[PBEsol] (0001)-oriented InCu3O2 surface (R-3m, No. 166), slab thickness = 13.1 Å: average nearest-neighbour interatomic distance = 1.930 Å, slab thickness between the outermost nuclei = 10.67 Å, minimum distance between any two atoms = 1.820 Å
[r2SCAN] RhIr3O8 (P2/m, No. 10), neutral oxygen vacancy defect (Vac_O) (site 2 of 4), periodic cell with 24 atoms: near-Fermi-level density of states (DOS, window half-width ≈ 0.4 eV) = 0.519 states/eV per atom
[r2SCAN] SiGe (P3m1, No. 156), neutral silicon vacancy defect (Vac_Si) (site 3 of 4), periodic cell with 32 atoms: calculated E_gap (HOMO-LUMO) = 0.000 eV
[HSE06@PBE] SnGeO4 (P-421m), (100) surface, 9.2 Å film: ionization energy = 9.37 eV
[PBEsol] YSc2In2N5 (R-3m, No. 166), neutral scandium vacancy defect (Vac_Sc), 30-atom simulation cell, with respect to the elemental phases: ΔE_f = 9.39 eV
[r²SCAN+D3(BJ)] W3MoS8 (P-6m2, No. 187): a-axis lattice constant = 3.168 Å, c-axis lattice parameter = 24.79 Å
[RPBE] Sr3ZrHf2O9 (Cmmm) (remark: doubtful): directionally averaged hole effective mass (harmonic mean) = 1.317 m0
[r2SCAN] BiSbSeTe2 (P2/m, No. 10) (remark: doubtful: it includes the strain energy of another functional's geometry): formation energy from the elements = -0.26 eV per atom
[PBE+D3] (0001)-oriented rhombohedral CdSnO3 surface, slab thickness = 15.0 Å: ionization energy = 6.51 eV
[revPBE] (10-10)-oriented alpha-GaN surface, slab thickness = 8.4 Å: E_vac − E_CBM = 3.78 eV; vs expt.: electron affinity = 4.06 eV ((10-10) face, scanning tunnelling spectroscopy in vacuum)
[PBE+SOC] MoSeTe (P-3m1, No. 164), nanosheet, 1L: calculated lowest direct bandgap = 1.187 eV
[PBEsol] Ni2GaAs (Pmc21), (010) surface, 5.7 Å film: surface energy γ = 1.57 J/m^2
[SevenNet-l3i5 (machine-learned potential)] Fe6Co3PdNi2 (Cmmm): formation energy from the elements = -0.08 eV per atom
[PET-OMat-S (machine-learned potential)] K2PbP3 (R-3m, No. 166): elastic-constant Debye temperature T_D = 248.0 K
[r2SCAN] RbCOF3 (P21/c, No. 14), nitrogen incorporated on the oxygen sublattice (N_O), 1-in-4 replacement: a-axis lattice constant = 5.838 Å, unit cell dimension b = 7.383 Å, c-axis lattice parameter = 8.744 Å, mean separation between the doped site and its nearest neighbour (NN) = 1.304 Å, per-atom volume change ΔV/V_0 = 1.465 %
[PBEsol] (100)-oriented t-ZrO2 surface, slab thickness = 7.2 Å (remark: doubtful: the cells may differ in a second way, such as a distortion that only some of them made, so their differences needn't come from the stated change): E_vac − E_CBM = 2.53 eV; vs expt.: ZrO2 (phase not stated): electron affinity = 2.4 eV
[PBEsol] MnFeGaAs (P21), (001) surface, 9.4 Å film (remark: doubtful): WF = 4.46 eV
[PBE] (001)-oriented Cu2Ni3Sn2 surface (C2/m, No. 12), slab thickness = 9.7 Å: WF = 4.24 eV
[PBEsol] (010)-oriented Ba2Bi3 surface (Immm, No. 71), slab thickness = 3.9 Å: calculated band gap = 0.00 eV; vs expt.: bulk Ba2Bi3 (Immm): band gap = 0 eV (a metal, no gap)
[PBEsol] KSn2AsBr2 (P-6m2), (11-20) surface, 4.2 Å film: E_vac − E_CBM = 3.26 eV
[MACE-MPA-0 (machine-learned potential)] Mn2IrAu (P4/mmm, No. 123) (remark: not the ground state; without LO-TO splitting): maximum zone-center phonon frequency (no LO-TO splitting) = 237 cm-1
[PET-MAD-S 1.6 (machine-learned potential)] YPtGa3 (I-4m2, No. 119), aluminum incorporated on the gallium sublattice (Al_Ga) (5-fold site), 1-in-15 replacement: substitutional energy = -0.05 eV
[PBE0@PBE] (001)-oriented GeSiO4 surface (P21, No. 4), slab thickness = 21.4 Å: ionization energy = 9.91 eV
[SevenNet-l3i5 (machine-learned potential)] CsTiI3 (Pm-3m): formation energy from the elements = -1.05 eV per atom